First-principles data

Within r2SCAN meta-GGA, Tl2CuCdScTe4 in No. 156 is found to have an atomic volume of 31.4 Å^3/atom.
Ti2TaS6 in No. 162 was studied in r2SCAN meta-GGA, where its atomic volume equals 20.3 Å^3/atom.
TlCuSe4 in P212121 was studied in r2SCAN+rVV10, where its atomic volume equals 25.9 Å^3/atom.
MgZnSi in Cmmm was studied in r2SCAN meta-GGA, where its atomic volume equals 21.7 Å^3/atom.
BiNi2Te3 in No. 164 was studied in r2SCAN+rVV10, where its atomic volume equals 23.1 Å^3/atom.
Within r2SCAN+rVV10, cubic GaAs is found to have an atomic volume of 22.5 Å^3/atom. Experimentally, it has a volume of 22.59 Å³/atom (diffraction).
Within HSEsol, Zr2TiN4 in No. 62 is found to have an atomic volume of 11.2 Å^3/atom.
Within r2SCAN+U, FeInO3 in No. 62 is found to have an atomic volume of 10.8 Å^3/atom. Experimentally, FeInO3 (P63/mmc) has a volume of 11.67 Å³/atom (296 K, diffraction).
Within r2SCAN meta-GGA, Cu3Ge15O26 in No. 8 is found to have an atomic volume of 10.3 Å^3/atom.
AlSeBr in No. 186 was studied in r2SCAN+rVV10, where its atomic volume equals 27.2 Å^3/atom.
Within r2SCAN+U, MgThV2O8 in No. 7 is found to have an atomic volume of 13.6 Å^3/atom.
ZnAlBiTe in No. 160 was studied in r2SCAN+rVV10, where its atomic volume equals 30.0 Å^3/atom.